Within HSE12s, Ga$_{2}$Al$_{3}$As$_{2}$Sb$_{3}$(11-20) surface (R3m, no. 160) (4.2 Å thick film) is found to have a calculated minimum direct energy gap of 2.140 eV.
RhSbO$_{4}$ (I4$_{1}$md, no. 109) was studied in DFT-r2SCAN, where its calculated minimum direct energy gap equals 0.882 eV.
Within HSE06@PBE, a 2D sheet of WMoSSe$_{3}$ (Pm, no. 6) (2L) is found to have a calculated minimum direct energy gap of 1.657 eV.
Experimentally, CdZn4S5 (alloy, F-43m) has a band gap of 3.25 eV (film, 190 nm, optical absorption). A (100)-oriented surface of cadmium zinc sulfide CdZn$_{4}$S$_{5}$ (Imm2, no. 44) (5.8 Å thick film) was studied in DFT-HSE06, where its calculated minimum direct energy gap equals 3.316 eV.
Within DFT-HSE06, a (100)-oriented surface of strontium calcium chromium oxide SrCaCr$_{2}$O$_{8}$ (I-4m2, no. 119) (3.7 Å thick film) is found to have a calculated minimum direct energy gap of 4.647 eV.
Within DFT-HSE06, a (010)-oriented surface of rubidium indium phosphide RbInP (C2/m, no. 12) (4.2 Å thick film) is found to have a calculated minimum direct energy gap of 0.862 eV.
wurtzite-derived Mg2SbN3 (Cmc21) was studied in DFT (LDA), where its calculated minimum direct energy gap equals 1.627 eV.
A (010)-oriented surface of scandium bismuth selenide ScBiSe$_{3}$ (P2$_{1}$/m, no. 11) (7.9 Å thick film) was studied in DFT-HSE06, where its calculated minimum direct energy gap equals 2.140 eV.
Within DFT-HSE06, Ag$_{2}$HgGeTe$_{4}$(100) surface (I-42m, no. 121) (9.5 Å thick film) is found to have a calculated minimum direct energy gap of 0.769 eV.
Experimentally, bulk Al2Se3 (wurtzite, P63mc) has a band gap of 3.1 eV (298 K). A 2D sheet of aluminium selenide (Al$_{2}$Se$_{3}$) (P3m1, no. 156) (1L) was studied in HSE06+D3(BJ), where its calculated minimum direct energy gap equals 2.665 eV.
Hg$_{3}$S$_{2}$Se(11-20) surface (P3m1, no. 156) (6.3 Å thick film) was studied in r²SCAN+D4, where its calculated minimum direct energy gap equals 1.043 eV.
In the lab, In5P2As3 (alloy, F-43m) shows a band gap of 0.79 eV (film, 77 K, photoluminescence). In$_{5}$P$_{2}$As$_{3}$(100) surface (C2, no. 5) (19.0 Å thick film) was studied in DFT-r2SCAN, where its calculated minimum direct energy gap equals 1.066 eV.
The (11-20) surface of KAgF6 (R-3m) (11.5 Å film) was studied in HSEsol, where its calculated minimum direct energy gap equals 3.454 eV.
Experimentally, bulk Cu2GeS3 (Cc) has a band gap of 1.65 eV (powder, 295 K, quantum-efficiency edge). Within HSE12s, the (010) surface of Cu2GeS3 (Fdd2) (5.6 Å film) is found to have a calculated minimum direct energy gap of 1.382 eV.
Within r²SCAN+D3(BJ), the (100) surface of InGa2Al2P5 (I-4m2) (3.9 Å film) is found to have a calculated minimum direct energy gap of 2.081 eV.
Cs$_{2}$RuO$_{2}$Cl$_{4}$(100) surface (I4/mmm, no. 139) (7.2 Å thick film) was studied in HISS+SOC, where its calculated minimum direct energy gap equals 3.974 eV.
Within DFT (LDA), the (001) surface of HfTiSi2O8 (Immm) (9.6 Å film) is found to have a calculated minimum direct energy gap of 0.808 eV.
BaAlSiF(100) surface (P4/nmm, no. 129) (4.2 Å thick film) was studied in GW (G0W0 from r²SCAN), where its calculated minimum direct energy gap equals 2.108 eV.
The (001) surface of CsLiI2 (P4/nmm) (10.5 Å film) was studied in DFT-HSE06, where its calculated minimum direct energy gap equals 4.890 eV.
HgZn2S3 (Cmc21) was studied in DFT-HSE06, where its calculated minimum direct energy gap equals 1.834 eV.
Within HSEsol, the (100) surface of Fr5Br4I (Immm) (10.5 Å film) is found to have a calculated minimum direct energy gap of 4.136 eV.
When MgZnO2 (alloy, P63mc) is measured, the band gap is 4.5 eV (film). The (100) surface of MgZnO2 (P-4m2) (14.6 Å film) was studied in r²SCAN+D3(BJ)-ATM, where its calculated minimum direct energy gap equals 2.346 eV.
When bulk YTaN2O (alloy, Pnma) is measured, the band gap is 2.1 eV (diffuse reflectance). Within DFT-HSE06, YTaN$_{2}$O(010) surface (Pmc2$_{1}$, no. 26) (12.2 Å thick film) is found to have a calculated minimum direct energy gap of 3.436 eV.
Within HSE06+D3, a sheet of VOF3 (Cmc21) (1 layer) is found to have a calculated minimum direct energy gap of 5.227 eV.